Calculated properties

crystal & space group & system & functional & remark & result & observed \\
\hline
GaIn5N6 & R3, no. 146 & - & M05 & - & theoretical width of the largest electronic gap close to EF 1.853 eV; theoretical electronic gap between occupied and empty levels 1.853 eV & - \\
ordered Ge0.4375Si0.5625 & Cm, no. 8 & P incorporated on the Si sublattice (site 7 of 9), doped with 11.1% phosphorus & DFT-HSE06 & - & theoretical width of the largest electronic gap close to EF 0.495 eV; theoretical electronic gap between occupied and empty levels 0.000 eV & - \\
ordered GaP0.875As0.125 & Fmm2, no. 42 & neutral P interstitial, 32 atoms per supercell & DFT (LDA) & - & theoretical width of the largest electronic gap close to EF 0.571 eV; theoretical electronic gap between occupied and empty levels 0.000 eV & - \\
AgInSiSe4 & I-4 & Zn substituting for In, 1 in 5 & DFT-PBEsol & - & theoretical width of the largest electronic gap close to EF 1.241 eV; theoretical electronic gap between occupied and empty levels 0.000 eV & - \\
ordered Sc0.2Al0.8N & I-4m2, no. 119 & neutral Al vacancy (site 1 of 2), 50 atoms per supercell & DD-r²SCANH & doubtful & theoretical width of the largest electronic gap close to EF 1.430 eV & Sc0.2Al0.8N (wurtzite, P63mc): band gap 5.4 eV (film, optical absorption) \\
Zn6Se5Te & P31m, no. 157 & - & PBEsol+D3(BJ) & - & theoretical width of the largest electronic gap close to EF 1.119 eV; theoretical electronic gap between occupied and empty levels 1.119 eV & - \\
NaCsPH & P3m1, no. 156 & Ca incorporated on the Na sublattice, site fraction 1/9 & DFT-HSE06 & - & theoretical width of the largest electronic gap close to EF 1.075 eV; theoretical electronic gap between occupied and empty levels 0.283 eV; total spin magnetic moment of the cell 1 μ_B & - \\
rock-salt magnesia & - & - & DD-PBE0 & - & theoretical width of the largest electronic gap close to EF 8.000 eV; theoretical electronic gap between occupied and empty levels 8.000 eV & band gap 8.0 eV (rock-salt, approximate value) \\
YAP (yttrium orthoaluminate) & - & Se incorporated on the Al sublattice, site fraction 1/8 & DFT-HSE06 & - & theoretical width of the largest electronic gap close to EF 2.037 eV; theoretical electronic gap between occupied and empty levels 2.037 eV; total spin magnetic moment of the cell 1 μ_B; maximum site-projected spin moment 0.348 μ_B & - \\
SnAg2BeS4 & I-4, no. 82 & In incorporated on the Sn sublattice, site fraction 1/4 & DFT-r2SCAN & - & theoretical width of the largest electronic gap close to EF 1.437 eV; theoretical electronic gap between occupied and empty levels 0.000 eV & - \\
PtS & P42/mmc & Mg substituting for Pt, 12.5% Mg & DD-r²SCANH & - & theoretical width of the largest electronic gap close to EF 1.095 eV; theoretical electronic gap between occupied and empty levels 1.095 eV & undoped PtS (tetragonal, B17, P42/mmc): optical gap 0.8 eV (polycrystal) \\
lutetium pyrosilicate & C2/m, no. 12 & La incorporated on the Lu sublattice, site fraction 1/6 & DFT-HSE06 & - & theoretical width of the largest electronic gap close to EF 6.533 eV; theoretical electronic gap between occupied and empty levels 6.533 eV & undoped Lu2Si2O7 (C2/m): optical gap 7.15 eV (10 K, exciton peak in synchrotron VUV luminescence excitation) \\
SbVO4 & I4_1md, no. 109 & neutral O vacancy (next to 1 Sb and 2 V), 24 atoms per supercell & DFT-HSE06 & - & theoretical width of the largest electronic gap close to EF 1.978 eV; theoretical electronic gap between occupied and empty levels 1.978 eV; total spin magnetic moment of the cell 8 μ_B; maximum site-projected spin moment 1.647 μ_B & - \\
Cd3ZnSeTe3 & Pmm2 & Bi substituting for Te (next to 3 Cd and 1 Zn), 1 in 12 & DFT-HSE06 & - & theoretical width of the largest electronic gap close to EF 0.577 eV; theoretical electronic gap between occupied and empty levels 0.313 eV; total spin magnetic moment of the cell 1 μ_B; maximum site-projected spin moment 0.224 μ_B & - \\
hexagonal perovskite barium nickelate & - & - & DFT-HSE06 & - & theoretical width of the largest electronic gap close to EF 3.251 eV; theoretical electronic gap between occupied and empty levels 3.251 eV & - \\
Li2SiTeO6 & R3, no. 146 & Nb incorporated on the Te sublattice, site fraction 1/7 & DFT-HSE06 & - & theoretical width of the largest electronic gap close to EF 4.834 eV; theoretical electronic gap between occupied and empty levels 0.713 eV; total spin magnetic moment of the cell 1 μ_B; maximum site-projected spin moment 0.184 μ_B & - \\
PdSe6Cl2 & P2_1/c, no. 14 & Te incorporated on the Cl sublattice, doped with 12.5% tellurium & HISS & doubtful & theoretical width of the largest electronic gap close to EF 1.092 eV & - \\
CrPO5 & Cc, no. 9 & neutral antisite P on the Cr sublattice, 28 atoms per supercell & WC & - & theoretical width of the largest electronic gap close to EF 0.798 eV; theoretical electronic gap between occupied and empty levels 0.798 eV & - \\
stannite-type SnCu2MgSe4 & - & neutral Se vacancy, 32 atoms per supercell & DFT-r2SCAN & - & theoretical width of the largest electronic gap close to EF 0.384 eV; theoretical electronic gap between occupied and empty levels 0.384 eV & - \\
TaCoSr2O6 & Fm-3m, no. 225 & - & HISS & - & theoretical width of the largest electronic gap close to EF 4.863 eV & - \\
Al5Sb3Te3 & Pmm2, no. 25 & - & M06-HF & - & theoretical width of the largest electronic gap close to EF 6.274 eV; theoretical electronic gap between occupied and empty levels 6.274 eV & - \\
HfTi5N4O6 & Cm & P substituting for N (site 1 of 4), 1 in 12 & WC & - & theoretical width of the largest electronic gap close to EF 1.109 eV; theoretical electronic gap between occupied and empty levels 1.109 eV & - \\
Sr2Ti3O8 & C2/m & - & RS-DDH & - & theoretical width of the largest electronic gap close to EF 5.089 eV; theoretical electronic gap between occupied and empty levels 5.089 eV & - \\
ZrRb2Cl4Br2 & I4/m, no. 87 & - & SCAN0 & - & theoretical width of the largest electronic gap close to EF 5.467 eV; theoretical electronic gap between occupied and empty levels 5.467 eV & ZrRb2Cl4Br2 (alloy, Fm-3m): optical gap 3.78 eV (optical band gap) \\